According to PET-OMat-S (machine-learned potential), NbCuNa2S4 (I-42m) has a lowest optical phonon at the zone centre (negative if imaginary) of 76.22 cm⁻¹.
According to optB88-vdW, Co2WB4 (Immm) has a volume of 8 Å³/atom.
At the PBEsol level, ordered Ta0.25Nb0.75As0.25P0.75 (Cm) shows a longitudinal speed of sound in a polycrystal of 6.550 km/s, a transverse speed of sound in a polycrystal of 3.723 km/s and an elastic Debye temperature of 489.9 K.
At the PBEsol level, SnAlO3 (P-31m) shows an energy of formation of -2.2 eV/atom.
According to LDA, HfSc2BaO6 (R3) (remark: doubtful: it includes the strain energy of another functional's geometry) has an energy of formation of -3.7 eV/atom.
According to BLYP, AlIrHfSr (F-43m) has a computed band gap of 0.6 eV.
At the PBEsol level, BaIn2Ga2 (I4/mmm) (at 2 GPa) shows a volume of 24 Å³/atom.
At the HSE06 level, SrMgZnGa2 (I-4m2) (at 4 GPa) (remark: without LO-TO splitting) shows a top optical phonon of 266 cm-1.
According to r2SCAN-L, Bi3AsSe6 (R3m) has a hole mass (harmonic mean over directions) of 0.322 m_e.
According to PBEsol, Al3As2Bi (Imm2) (remark: without LO-TO splitting) has a top optical phonon of 349 cm-1.
According to LDA, hcp metallic silver (P63/mmc) (+0.75% shear strain between [11-20] and [0001]) (remark: without LO-TO splitting) has a top optical phonon of 182 cm-1.
According to HSEsol, CaReF6 (R-3) (+1% biaxial strain in the (11-20) plane) (remark: without LO-TO splitting) has a top optical phonon of 683 cm-1.
According to PBEsol, GaPtSr (P63/mmc) has a phonon-limited resistivity at 300 K of 19 μΩ cm.
At the PBEsol+SOC level, Co5MnSb (P4/mmm) (remark: doubtful: the cells may be in different spin or electronic states, so their differences needn't come from the stated change) shows a density of states within about 0.2 eV of the Fermi level of 1.239 states/eV per atom and a largest spin moment on one atom of 1.437 μB.
According to HSE06+BSE, RbHgScF6 (P312) (-2.4% uniaxial strain along [11-20]) has a binding energy of the lowest direct exciton of 2.224 eV, an energy of the lowest bright exciton of 3.190 eV and a refractive index at 589 nm with excitons of 1.579.
According to r2SCAN, PbMgCs2Se4 (I-42m) (remark: without LO-TO splitting) has a top optical phonon of 270 cm-1.
At the HSE06 level, AlGaIn4As6 (P3m1) shows a computed band gap of 0.6 eV.
At the LDA level, WZn3N4 (I-42m) shows a volume of 12 Å³/atom.
At the HSE06 level, Zn3AuPd2 (P4/mmm) (at 2.5 GPa) (remark: without LO-TO splitting) shows a top optical phonon of 204 cm-1.
At the HSE06 level, ZnCd2SeTe2 (I-4m2) shows a volume of 31 Å³/atom.
According to HSE06, FeGa2 (Fddd) has a computed band gap of 0.7 eV.
According to PBEsol, AlNb2 (P63/mmc) has a resistivity times mean free path, ρλ (along c) of 12.11 10⁻¹⁶ Ω m².
At the HSE03 level, Cu3Pd (P63/mmc) shows a computed band gap of 0.0 eV. When Cu3Pd (Fm-3m) is measured, the band gap is 0 eV (a metal, no gap).
At the MACE-MPA-0 (machine-learned potential) level, Ga2InN2As (Imm2) (+1.5% biaxial strain in the (001) plane) (remark: doubtful: it relaxed to a cell whose proportions differ from the given one's by over 8%) shows a volume of 17 Å³/atom.
At the SCAN+rVV10 level, TaHfK2O6 (Fm-3m) shows an energy of formation of -2.9 eV/atom.
According to r2SCAN, GaSc2YN4 (Pm) has a computed band gap of 2.2 eV.
At the r2SCAN level, Ga3Co4Ge (P4/mmm) (+1% uniaxial strain along [110], other dimensions held) shows a lowest optical phonon at the zone centre (negative if imaginary) of 62.38 cm⁻¹.
At the r2SCAN level, PbNiPtCd (F-43m) shows an energy of formation of 0.0 eV/atom.
According to PBEsol, NbTiSi2 (Immm) (on the lattice of TiVSi2) (remark: doubtful) has an electron-phonon coupling constant λ of 0.601.
At the r2SCAN0 level, AlCdAgTe3 (Cm) shows a computed band gap of 2.2 eV.
According to HSE06, zinc molybdenum oxide (P2/c) (-3% biaxial strain in the (100) plane) has a volume of 11 Å³/atom. Measurements on unstrained ZnMoO4 (P-1) find a volume of 14.27 Å³/atom (diffraction).
At the HISS+SOC level, Pd3Ru (Pm-3m) shows a volume of 14 Å³/atom.